DFT results

Task: estimate the mBJ result for ordered Mg0.25Cd0.75Te in Amm2.
Answer: calculated excess of the least direct gap over the band gap in mBJ 0.00 eV

Q: What does r²SCAN give for a Pd2Nb(013) slab in Immm?
A: The work function is 4.55 eV.

Task: estimate the the study of adsorption in HSE06 (starting from r²SCAN's structures) result for a Hf2YN3(10-12) slab in P-3m1.
Answer: adsorption energy of H by HSE06 -0.60 eV

Q: What does r²SCAN+rVV10, against HSE06's band edges give for As on Se's site in C2N2Se in Cmce?
A: The defect's deepest level, from the nearer band edge is 2.08 eV, the defect's donor level, below the conduction-band bottom is 4.53 eV, the defect's acceptor level, above the valence-band top is 2.75 eV, the defect's classical barrier to capture is 5.65 eV and the peak energy of the acceptor's emission is 2.48 eV.

Q: What does r²SCAN give for the (111) surface of thorium digermanide (ThGe2) in Cmmm?
A: The surface energy is 1.04 J/m2.

Task: estimate the r²SCAN result for SrNaBr3 in R-3.
Answer: net magnetic moment 0.00 μB/atom

Task: estimate the HSE result for ordered Mg0.5Zn0.5Te0.5Se0.5 in P3m1.
Answer: volume 27.9 Å³/atom

Q: What does r²SCAN give for alpha-zinc metaphosphate?
A: The volume is 11.4 Å³/atom.
As measured, it has a volume of 11.31 Å³/atom (diffraction).

Task: estimate the r²SCAN result for a Sn2Cu4Sr(101) slab in I4/mcm.
Answer: surface energy 0.97 J/m2

Q: What does r²SCAN give for a GaHf2Si(012) slab in P21/m?
A: The surface energy is 1.75 J/m2.

Q: What does r²SCAN give for a dilute Cu impurity in W5Ta3 in Im-3m?
A: The heat of solution of Cu is 1.24 eV, the heat of solution of Cu at saturation is 1.24 eV, the change of volume by one atom of Cu is -2.1 Å³ and the excess of the heat at saturation over that from the element is 0.00 eV.

Q: What does r²SCAN give for IrCd15O8Te8 in P1?
A: The formation energy is -0.69 eV/atom.